Simulation summary

crystal, space group, case, functional, remark, result, expt.
amorphous Ga-Zn-O with Ga:Zn = 2:1, -, "Zn atom (neighbours O at 1.91, 1.95, 2.05 and 2.09 Å; nearest metal Ga at 2.85 Å; 5.24 Å from the defect) at an O vacancy holding one H (charge 0; as H on metal; the missing O was bonded to 2 Ga and 1 Zn; nearest metals Ga at 1.7 Å, Ga at 2.1 Å, Zn at 2.2 Å, Ga at 3.1 Å and Ga at 3.3 Å)", r2SCAN, a learned potential made the glass; it may ionize in a larger cell; this form is never the stable one in HSE06, net s spin on the atom (in its PAW sphere) 0.004 electrons; net p spin on the atom (in its PAW sphere) 0.003 electrons; net d spin on the atom (in its PAW sphere) 0.002 electrons, -
AlN(10-10) with NH2 and H coadsorbed one per site on all first-layer Al and N atoms respectively, -, "band of the antisymmetric C-H stretch of CH3 bonded to N (the higher in wavenumber of 2 such; 3 modes per cell) at the reacting site after the step N-H* + Hf(NMe2)4 → N-Hf(NMe2)3* + HNMe2, 0.9 nm² per periodic cell", r2SCAN+rVV10, noisy force constants; the product may have lower forms, harmonic wavenumber of the band's lowest mode 3014 cm-1; harmonic wavenumber of the band's highest mode 3055 cm-1; harmonic wavenumber (as seen by a field normal to the surface) 3019 cm-1; harmonic wavenumber (as seen by a field parallel to the surface) 3038 cm-1, -
amorphous In-Ga-Zn oxide (In:Ga:Zn = 1:1:2), -, "O atom (bonded to 1 In, 1 Ga and 2 Zn; 3.59 Å from the defect) at interstitial H (charge -1; as H on metal; nearest metals Zn at 1.7 Å, Ga at 1.7 Å, Zn at 2.9 Å, Zn at 3.0 Å and In at 3.3 Å)", HSE06 on r2SCAN geometries, such values missed their lab check; a learned potential made the glass; usually not the lowest form at this charge; includes a lasting rearrangement of the glass, quadrupole coupling C_Q of ¹⁷O -1.63 MHz, -
hexagonal HfRhGe, P-62m, -, r2SCAN, -, lattice constant a 6.573 Å; lattice constant c 3.921 Å, "a = 6.591, c = 3.882 Å (X-ray powder diffraction)"
Si2N2O, Cmc21, "vacancy of N, charge 0, spin 1/2, about C1 symmetry, nucleus: O with 2 Si at 1.62 to 1.63 Å, 1.62 Å from the atom with the most spin", PBEsol on HSE06 geometries, "a lower, rearranged state exists; the state is in doubt", isotropic ¹⁷O hyperfine coupling a -41.3 MHz; axial ¹⁷O hyperfine coupling b (A∥ = a + 2b) -9.96 MHz; quadrupole coupling eQVzz/h of ¹⁷O -4.65 MHz; net spin on the atom (in its Voronoi cell) 0.065 electrons, -
"Cd-doped m-Hf0.5Zr0.5O2 (P21/c), 9.38 cat% Cd, with 4.69% compensating O vacancies", -, "cell and ions relaxed to zero stress, single Zr15Hf14Cd3O61 SQS cell", r2SCAN, not checked against measurements, mean optical permittivity 4.61, -
gas-phase reaction Co(CO)2(NO)(SMe2) → Co(CO)2(NO) + Me2S, -, -, ωB97M-V//PBE0-D3(BJ), this method missed its lab check; spin-contaminated, bond dissociation enthalpy at 298 K 101.2 kJ/mol; Gibbs energy of reaction at 298 K and 1 bar 52 kJ/mol; Gibbs energy of reaction at 500 K and 1 bar 16 kJ/mol; Gibbs energy of reaction at 700 K and 1 bar -19 kJ/mol, -
"Hf(MeCp)2Me(OMe) adsorbed on dried amorphous SiO2, with strained, exposed Si and 1.4 free OH per nm²", -, "molecular adsorption, coverage 0.69 nm⁻²", r2SCAN+rVV10, "one small patch, and a learned potential made the glass; the surface is metastable, as it has a lower form", net Bader charge on the adsorbate 0.02 e; vacuum level shift on adsorption -0.50 eV, -
the gas-phase reaction Sc(NEtMe)3 → ScH(NEtMe)2 + MeN=CHMe, -, -, r2SCAN-D4//PBE0-D3(BJ), not checked against measurements; the saddle lies below the separated products, activation enthalpy at 298 K (one step) 83.4 kJ/mol, -
gas-phase ion-pair formation e⁻ + CoCp(CNMe) → Co(CNMe)⁺ + Cp⁻ + e⁻, -, CNMe: methyl isocyanide, PBE0-D3(BJ)//ωB97X-D3(BJ), not checked against measurements, thermochemical threshold energy at 0 K 7.69 eV, -
amorphous oxide with a metal composition of In:Ga:Zn = 3:1:2, -, metal atom (of those within 4 Å) whose 1s level changes most at an O vacancy (charge +2), LAK ΔSCF on r2SCAN geometries, "not checked against measurements; a learned potential made the glass; without the cell's charged background, about 0.2 eV higher per unit of positive charge; some sites include a lasting rearrangement of the glass", "core-level Zn 2p binding-energy shift (relative to its element's mean in the defect-free film, lowest of 9 sites where that is Zn) 0.45 eV; core-level Zn 2p binding-energy shift (relative to its element's mean in the defect-free film, highest of 9 sites where that is Zn) 0.97 eV; core-level Zn 2p binding-energy shift (relative to its element's mean in the defect-free film, mean over the 5 sites where it's bonded to 3 O) 0.71 eV; core-level Zn 2p binding-energy shift (relative to its element's mean in the defect-free film, mean over the 4 sites where it's bonded to 4 O) 0.50 eV", -
rutile-type TiO2 with 1 Sn substituted for Ti per 8 formula units, -, "(110) epi layer, fully strained to IrO2, sp. gr. P1", r2SCAN+rVV10, not checked against measurements, mean bond length of Ti 1.958 Å; shortest bond of Ti 1.861 Å; effective coordination number of Ti 5.6; largest displacement of Ti from its ideal site 0.15 Å; mean bond length of Sn 2.049 Å; shortest bond of Sn 1.984 Å, -
low-density non-crystalline InGaZnO4 (mass density 5.24 g/cm³), -, "O atom (bonded to 2 Ga and 1 Zn; 3.33 Å from the defect) at interstitial H (charge +1; as a hydroxyl; nearest metals Ga at 2.4 Å, Zn at 2.7 Å, Zn at 2.9 Å, Zn at 2.9 Å and Ga at 3.1 Å)", LAK on r2SCAN geometries, such values missed their lab check; a learned potential made the glass, quadrupole coupling C_Q of ¹⁷O -3.66 MHz, -
short-circuited IrO2(100)/Hf0.5Zr0.5O2(001)/IrO2(100) capacitor with a polar Pca2_1 film and O-terminated electrodes, -, "8 cation planes thick, ordered alloy, rutile IrO2 strained to fit the film, abrupt single-domain model, polarization counted from cubic fluorite", RPBE on r2SCAN+rVV10 geometries, the same calculation in HSE06 missed its lab check; the film became distorted at an interface, electron barrier (interface that the polarization points away from) 3.16 eV; electron barrier (interface that the polarization points toward) 1.54 eV; hole barrier (interface that the polarization points away from) 0.98 eV; hole barrier (interface that the polarization points toward) 2.60 eV, -
H2O2-induced Ge–Si bond oxidation with F⁻ participation in aqueous medium for a cluster mimicking SiGe (Ge(SiH3)(OH)2-SiH3), -, "3 more explicit waters, c(etchant) = 1 mol/L, etchant preassembled, oxidation in multiple steps", ωB97M-V/C-PCM//B3LYP-D4, this method missed its lab check; ωB97M-V's barriers for Ge and SiGe are far above those from measured etch rates, "Gibbs energy barrier at 25 °C (largest rise from the reactants or any minimum reached first) 70.2 kJ/mol; log10 of the Eyring rate per bond in s⁻¹ (25 °C, 1 mol/L of preassociated etchant) 0.5", -
amorphous oxide with a metal composition of In:Ga:Zn = 2:1:1, -, "O atom (bonded to 1 Ga and 3 Zn; 3.65 Å from the defect) at interstitial H (charge +1; as a hydroxyl; nearest metals Zn at 2.5 Å, Ga at 2.5 Å, In at 2.6 Å, Ga at 2.7 Å and In at 2.8 Å)", r2SCAN, such values missed their lab check; a learned potential made the glass, quadrupole coupling C_Q of ¹⁷O 3.65 MHz; field-gradient asymmetry η 0.21, -